When orthorhombic SnAlV6 in Amm2 is calculated with DFT-PBEsol, the near-Fermi-level density of states (DOS, window half-width ≈ 0.2 eV) is 0.859 states/eV per atom, the arithmetic mean of the Voigt and Reuss shear moduli is 71.52 GPa, the aggregate Young's modulus Y (VRH) is 187.8 GPa, the Poisson's ratio (Voigt–Reuss–Hill average) is 0.313, the longitudinal sound speed in the polycrystalline material is 6.307 km s⁻¹ and the shear sound speed (polycrystalline) is 3.288 km s⁻¹.
We ran MACE-MPA-0 (machine-learned potential) on monoclinic Sc2Y2SeS3 in Pm and found that its arithmetic mean of the Voigt and Reuss shear moduli is 51.09 GPa, its aggregate Young's modulus Y (VRH) is 126.8 GPa, its highest Γ-point phonon frequency of the simulation cell is 293.2 cm-1, its E_mix (ref. YScSe2 and YScS2, both R3m) is 24.27 meV per atom, its Poisson's ratio (Voigt–Reuss–Hill average) is 0.241 and its longitudinal sound speed in the polycrystalline material is 5.807 km s⁻¹.
When tetragonal MnSb2 in I4/mcm is calculated with r2SCAN+SOC, the near-Fermi-level density of states (DOS, window half-width ≈ 0.4 eV) is 0.495 states/eV per atom, the largest on-site spin moment is 3.758 μB and the max. abs. orbital moment on a single atom is 0.026 μB. In the lab, MnSb2 (Pnnm) shows an ordered moment of 2.7 μB (for Mn, 4 K, powder neutron diffraction).
We ran DFT-PBEsol on rhombohedral Zn3Hg2S5 in R3m (uniaxially strained by +2% along [11-20]) and found that its lowest zone-center optical phonon frequency (negative if imaginary) is 22.86 cm-1.
When CaBi2O6 in P-31m (-1% biaxial strain in the (0001) plane) is calculated with DFT-HSE06, the lowest zone-center optical phonon frequency (negative if imaginary) is 78.97 cm-1.
We ran LAK on cubic IrTi7 in Pm-3 and found that its near-Fermi-level density of states (DOS, window half-width ≈ 0.2 eV) is 1.931 states/eV per atom.
When InAl2N3 in P-3m1 (at 12 GPa) is calculated with rev-vdW-DF2, the volume is 9 Å3/atom.
When tetragonal PbO2 in I4_1/amd (under biaxial strain of +3% in the (100) plane) is calculated with PET-MAD-S 1.6 (machine-learned potential), the strain energy is 16.31 meV per atom and the avg. in-plane stress (+ = tension) is 5.229 GPa.
When cubic TlSr in Pm-3m is calculated with DFT-r2SCAN, the ΔH_f is -0.5 eV atom⁻¹.
When Ag3AuS2 in R-3m is calculated with DFT (LDA), the calculated electronic band gap is 1.6 eV.
We ran HSE06+D3(BJ) on trigonal Pt2TiS2Se4 in P3m1 (under biaxial strain of -0.5% in the (0001) plane) and found that its calculated electronic band gap is 0.0 eV.
We ran Stillinger-Weber (force field) on rhombohedral Hg7S2Se3Te2 in R3m and found that its single-crystal elastic constant C44 is 16.47 GPa, its Poisson's ratio (Voigt–Reuss–Hill average) is 0.349, its longitudinal sound speed in the polycrystalline material is 3.010 km s⁻¹, its shear sound speed (polycrystalline) is 1.449 km s⁻¹ and its Debye temperature Θ_D from the average sound velocity is 158.5 K.
We ran SevenNet-l3i5 (machine-learned potential) on rhombohedral PtNiH6 in R-3 and found that its volume is 8 Å3/atom.
When monoclinic Zn2Mg4S4TeSe in Cm is calculated with HSE12, the bulk elastic modulus is 58 GPa.
We ran DFT-PBEsol on L21 Zn2AgAu (same cell size and shape as ScAgZn2) and found that its electrical resistivity at 300 K is 10 micro-ohm cm.
We ran DFT-PBEsol on Hf3Zr3As3P2N in Cm and found that its bulk elastic modulus is 151 GPa.